Simulation summary

Pd4SnAs (Pnma)
functional: r²SCAN
volume per atom: 16.2 Å³ per atom

NiPd3Ga2 (Ibam)
functional: r²SCAN
volume per atom: 14.3 Å³ per atom

Mo3Rh2Pt2 (P-1)
functional: r²SCAN
volume per atom: 14.8 Å³ per atom

orthorhombic Sc6IrIn5 (No. 71)
functional: r²SCAN
volume per atom: 21.3 Å³ per atom

monoclinic CoRh2Pt6 (No. 12)
functional: r²SCAN
volume per atom: 14.7 Å³ per atom

tetragonal Nb5PdPt4 (No. 123)
functional: r²SCAN
volume per atom: 16.1 Å³ per atom

tetragonal Na5Dy4Si4O16F (No. 82)
functional: r²SCAN
volume per atom: 12.0 Å³ per atom

tetragonal disilver sulfide (No. 129)
functional: r2SCAN+rVV10
volume per atom: 21.5 Å³ per atom
experimental value: Ag2S (P21/c): volume 17.97 Å³/atom (diffraction)

AmS3 (P21/m)
functional: r2SCAN+rVV10
volume per atom: 23.6 Å³ per atom

trigonal Zr3NbGa2C2 (No. 156)
functional: r²SCAN
volume per atom: 16.3 Å³ per atom

cubic Sn3Sb4 (No. 215)
functional: r2SCAN+rVV10
volume per atom: 34.2 Å³ per atom

K2SnI2Cl2 (C2/m)
functional: r2SCAN+rVV10
volume per atom: 37.0 Å³ per atom

monoclinic dysprosium(III) iodate (No. 14)
functional: r²SCAN
volume per atom: 15.2 Å³ per atom

cubic La21Mn8In7C12 (No. 225)
functional: r²SCAN
volume per atom: 24.2 Å³ per atom

trigonal LiPbYF6 (No. 163)
functional: r²SCAN
volume per atom: 15.5 Å³ per atom

Rb3AcBr6 (P21/c)
functional: r2SCAN+rVV10
volume per atom: 40.8 Å³ per atom

tetragonal indium monoantimonide (No. 136)
functional: r2SCAN+rVV10
volume per atom: 36.6 Å³ per atom
experimental value: InSb (F-43m): volume 34.12 Å³/atom (diffraction)

triclinic Na2TlCu2Cl6 (No. 2)
functional: r2SCAN+rVV10
volume per atom: 24.3 Å³ per atom

orthorhombic SrAgScTe3 (No. 62)
functional: r2SCAN+rVV10
volume per atom: 29.0 Å³ per atom

trigonal K3PbMn2Cl9 (No. 164)
functional: r2SCAN+U+rVV10
volume per atom: 28.2 Å³ per atom

tetragonal Ag2SiAs2 (No. 122)
functional: r²SCAN
volume per atom: 20.6 Å³ per atom

orthorhombic C3H6P2O3 (No. 31)
functional: r2SCAN+rVV10
volume per atom: 10.6 Å³ per atom
experimental value: volume 11.12 Å³/atom (173 K, diffraction)

tetragonal Y2ScZnC (No. 123)
functional: r²SCAN
volume per atom: 21.5 Å³ per atom

tetragonal La3BiO2 (No. 139)
functional: r²SCAN
volume per atom: 23.9 Å³ per atom